Simulation summary

antifluorite lithium selenide (Fm-3m), +0.5% biaxial strain in the (001) plane; DFT (PBEsol) (remark: doubtful); mean electron effective mass: 0.37 m_e
AlB2-type zirconium diboride; DFT (r2SCAN); density of states within about 0.2 eV of the Fermi level: 0.100 states/eV per atom; Drude plasma energy (mean over directions): 4.557 eV; Drude plasma energy (in the basal plane): 4.618 eV; Drude plasma energy (along c): 4.431 eV; resistivity times mean free path, ρλ (mean over directions): 22.73 10⁻¹⁶ Ω m²; resistivity times mean free path, ρλ (in the basal plane): 22.15 10⁻¹⁶ Ω m²
scheelite-type CaMoO4 (I41/a); DFT (PBEsol); volume: 12.8 Å³/atom; vs experiment: volume = 12.99 Å³/atom (298 K, diffraction)
Al2PSb (P-4m2); DFT (PBE); calculated smallest direct gap: 0.648 eV
tetragonal Sr$_2$Bi (I4/mmm); SevenNet-0 (machine-learned potential); formation energy: -0.79 eV/atom
B1 strontium sulfide, +2.4% uniaxial strain along [111]; DFT-LDA; energy relative to the unstrained cell: 2.978 meV/atom; uniaxial stress, positive in tension: 1.736 GPa
KCl (potassium chloride); r2SCAN+D3(BJ); calculated band gap: 5.91 eV; vs experiment: band gap = 8.5 eV (rock-salt, approximate)
TaNbC2 (P4/nmm), 2 + 2 superlattice; DFT (PBEsol); density of states within about 0.4 eV of the Fermi level: 0.341 states/eV per atom; shear modulus (Hill average): 218.0 GPa; Young's modulus (Hill average): 536.9 GPa; Poisson's ratio (Hill average): 0.231; longitudinal speed of sound in a polycrystal: 7.440 km/s; transverse speed of sound in a polycrystal: 4.399 km/s